Simulation summary

Crystal, Space group, System, Theory, Result, measured
C6Cl2N2S4, P21/c, 6 GPa, HSE06+D3(BJ), calculated E_g^dir 1.126 eV, -
SiGe4, R-3m, at 4.5 GPa, GW (G0W0@HSE06), calculated E_g^dir 1.399 eV, "Si0.2Ge0.8 (hexagonal (lonsdaleite, 2H) random alloy, P63/mmc): band gap 0.57 eV (nanostructure, 4 K, photoluminescence)"
Ti2P2O9, P21/c, "under uniaxial strain of +1.6% in the [010] direction, other dimensions fixed", DFT (r2SCAN), calculated E_g^dir 3.449 eV, -
SiCl2F3I, Cmce, -, Hartree-Fock, calculated E_g^dir 10.74 eV, -
C2H5N3O3, Cc, at 3 GPa, HISS, calculated E_g^dir 5.339 eV, -
InScY6N8, P2/m, "under uniaxial strain of +1.6% in the [100] direction, other dimensions fixed", GW (G0W0@PBEsol), calculated E_g^dir 1.133 eV, -
In2BiLaO6, Pmn21, "biaxial ε_∥ = -0.5%, (010) plane", hybrid DFT (HSE06), calculated E_g^dir 4.092 eV; median ħω of optical transitions 7.937 eV, -
rorisite (CaFCl), P4/nmm, "biaxial ε_∥ = -1.2%, (001) plane", DD-r2SCANH, calculated E_g^dir 9.309 eV, -